EuZn2As2 (P-3m1): theory against experiment

### Band gap
| source | value | notes |
|---|---|---|
| DFT (PBE) | 0.00 eV | calculated |
| DFT (r2SCAN) | 0.00 eV | calculated |
| hybrid DFT (HSE06) | 0.54 eV | calculated |
| PBE+D3(BJ)+U | 0.00 eV | calculated |
| DFT (PBEsol) | 0.00 eV | calculated |
| r2SCAN+rVV10 | 0.00 eV | calculated |
| lab | 1.12 eV | single crystal, 300 K, absorption edge in infrared reflectivity and transmission |
| lab | 1.12 eV | roughly, a direct gap, at 300 K, by infrared reflectivity and transmission, on a single crystal |

### Lattice constant a
| source | value | notes |
|---|---|---|
| DFT (PBE) | 4.252 Å | calculated |
| DFT (PBEsol) | 4.17 Å | calculated |
| lab | 4.209 Å | trigonal layered, single crystal, single-crystal X-ray diffraction |
| lab | 4.213 Å | trigonal, 300 K, powder XRD |
| lab | 4.211 Å | trigonal CaAl2Si2-type, powder XRD |

### Net moment
| source | value | notes |
|---|---|---|
| DFT (PBEsol) | 1.395 μB/atom | calculated |
| PBE+D3(BJ)+U | 1.399 μB/atom | calculated |
| DFT (PBE) | 1.395 μB/atom | calculated |
| DFT (r2SCAN) | 1.398 μB/atom | calculated |
| lab | 1.4 μB | saturation moment per atom, trigonal, single crystal, 2 K, VSM magnetization |